Calculated properties

At the LDA level, a 2D form of BiSbTe3 (R3m) (1-layer slab) shows an ionization potential of 5.31 eV.
At the SevenNet-0 (machine-learned potential) level, CsRbSnBr2Cl4 (I-4m2) shows a maximum zone-centre phonon frequency ω_max of the modelled cell of 268.0 1/cm and an energy of mixing ΔE_mix (reference states: CsRbSnBr6 and CsRbSnCl6, both in space group F-43m) of 1.902 meV atom⁻¹.
At the rev-vdW-DF2 level, the point defect Ga_Sn (site 3 of 4) in SnGe (P3m1) (1 out of 16) shows a calculated energy gap between occupied and unoccupied states of 0.000 eV.
At the PBE+D3(BJ) level, Bi3SbTe6 (Cm) shows a mean atomic volume of 33.1 A^3/atom.
At the HSEsol level, Y3AlN4(11-20) (R-3m) (8.3 Å thick film) shows an electron affinity χ of 1.99 eV.
According to PBEsol, the (11-20) facet of AgCrSe2 (silver chromium diselenide) (R3m) (3.8 Å thick film) has a maximum local spin moment of 3.297 μB.
According to r²SCAN+D3(BJ)-ATM, Ga substituting for Ti in TiSi2O6 (C2) (1 in 4) (remark: doubtful: it includes the strain energy of another functional's geometry) has a substitutional energy of 6.47 eV.
According to PBE, Pb3CdTe4 (R-3m) (remark: doubtful: the gap is so narrow that the bands may be crossed or inverted) has a calculated band gap of 0.14 eV.
At the PBE level, CdInGaO4 (Imma) shows a ρ_calc of 6.529 g/cm3, a ⟨d_NN⟩ of 2.084 Å, a lattice parameter along the a axis of 6.267 Å, a cell length b of 6.488 Å, a lattice parameter c of 9.032 Å and an average distance between In and its 6 nearest neighbours of 2.193 Å.
At the r2SCAN level, SnIn(010) (C2/m) (6.7 Å thick film) shows a surface energy of 0.28 J m⁻².
At the PBE+D3(BJ) level, the point defect V_S^× (site 5 of 6) in TaMo3S6Se2 (Pm) (supercell size: 24 atoms) shows a density of states within about 0.4 eV of the Fermi energy of 0.349 states/eV per atom.
According to PBE, the point defect V_O^× (site 5 of 6) in K3TaNb2O9 (P4mm) (supercell size: 30 atoms) has an average outward displacement of the defect's nearest neighbors of 0.073 Å and a greatest distance moved by any host atom of 0.119 Å.
At the PBE level, NiAs-type manganese antimonide(10-10) (P6_3/mmc) (7.1 Å thick film) shows a surface energy of 0.80 J m⁻².
According to PBE+D3(BJ), a 2D form of HfSeTe (P2/m) (1-layer slab) has a ⟨d_NN⟩ of 2.742 Å, a geometric thickness (center to center of the outermost atoms) of 3.713 Å, a lattice parameter along the a axis of 3.807 Å and a cell length b of 6.600 Å.
According to PET-OMat-S (machine-learned potential), Pt4SiGe3 (Pm) has a B_0 of 149 GPa.
At the MS2 level, SnGeO4(100) (P-42_1m) (9.3 Å thick film) shows an electron affinity χ of 6.45 eV.
According to PBE, Ta3Ge2Si4 (C2) has a lattice parameter along the a axis of 4.875 Å, a cell length b of 8.442 Å, a lattice parameter c of 6.665 Å, a ρ_calc of 9.693 g/cm3, a ⟨d_NN⟩ of 2.599 Å and a β angle of the conventional unit cell of 90.10 deg.
At the PBEsol level, TlAlPAs(11-20) (P3m1) (6.2 Å thick film) shows an electron affinity χ of 4.77 eV.
According to PBEsol, Fe2CoNi2(110) (I4/mmm) (7.0 Å thick film) has an electron work function of 4.77 eV.
According to r²SCAN+rVV10, the point defect Sn_Ga in a sheet of GaAlO3 (1 out of 7) (remark: doubtful) has an electron work function of 7.28 eV.
At the PBEsol level, Ti2AlC MAX phase shows a density of states within about 0.2 eV of the Fermi energy of 0.342 states/eV per atom.
According to SevenNet-l3i5 (machine-learned potential), RuCuAl2 (P4/mmm) has a formation energy per atom of -0.52 eV per atom.
According to PBEsol, the point defect Ti_Sc in ScAu2 (I4/mmm) (1 out of 9) has a density of states within about 0.4 eV of the Fermi energy of 0.360 states/eV per atom.
At the r²SCAN+D4 level, Bi3Sb3SeS2Te6 (Cm) (remark: doubtful: it includes the strain energy of another functional's geometry) shows a formation energy per atom of -0.26 eV per atom.
According to PBE, the point defect Ga_In^× (next to 3 As and 1 P) in In2Ga2PAs3 (R3m) (supercell size: 32 atoms) has a calculated energy gap between occupied and unoccupied states of 0.000 eV.
At the PBE+D3(BJ) level, the (001) facet of BaS2 (barium disulfide) (Cmcm) (12.0 Å thick film) shows an ionization potential of 3.61 eV.
At the PBEsol level, Al4AsSb3 (Cm) (remark: doubtful) shows an electron effective mass m* of 0.11 m_e.
According to SevenNet-l3i5 (machine-learned potential), ZnHgTe2(11-20) (R3m) (11.3 Å thick film) has a surface energy of 0.11 J m⁻².
According to GFN1-xTB (tight binding), As substituting for S (next to 3 Nb) in NbMoS4 (P-6m2) (1 in 16) has a density of states within about 0.4 eV of the Fermi energy of 0.615 states/eV per atom.
According to PBE, a slab model of the (0001) surface of Cu3Sn (film thickness ~8 Å) has an electron work function of 4.46 eV.
According to r2SCAN, the (110) surface of half-Heusler ScNiSb (F-43m) (14.9 Å film) (remark: doubtful: it includes the strain energy of another functional's geometry) has a surface energy of 1.53 J m⁻².
In the lab, bulk NbP (I41md) shows a band gap of 0 eV (a metal, no gap). At the PBE level, the (110) facet of NbP (niobium phosphide) (I4_1md) (5.8 Å thick film) shows a calculated band gap of 0.00 eV.